Simulation summary

According to r²SCAN, Nd2Co2In intermetallic in Cmmm (remark: 4f moments left out) has a maximum atomic magnetic moment μ_max of 1.61 Bohr magnetons, a net magnetization of 0.00 T, a magnitude of the spin polarisation of the Fermi-level density of states of 0.00 % and an energy gain of the FM state over the most stable alternative spin configuration of -35 meV per magnetic atom.

According to r²SCAN, Ba2MnO3 in C2/c has a maximum atomic magnetic moment μ_max of 3.60 Bohr magnetons, a net magnetization of 0.00 T and an energy gain of the FM state over the most stable alternative spin configuration of -182 meV per magnetic atom.

Measurements on GdCo4B (P6/mmm) find a saturation moment per atom of 0.5417 μB (polycrystal, magnetization). At the r²SCAN level, GdCo4B in P6/mmm shows a maximum atomic magnetic moment μ_max of 7.23 Bohr magnetons, a net magnetization of 0.40 T, a magnitude of the spin polarisation of the Fermi-level density of states of 32 % and an energy gain of the FM state over the most stable alternative spin configuration of -49 meV per magnetic atom.

According to r²SCAN, Ag3PbF6 in Cmmm (remark: the magnetic order is undecided) has a maximum atomic magnetic moment μ_max of 0.46 Bohr magnetons, a net magnetization of 0.07 T and an energy gain of the FM state over the most stable alternative spin configuration of -1 meV per magnetic atom.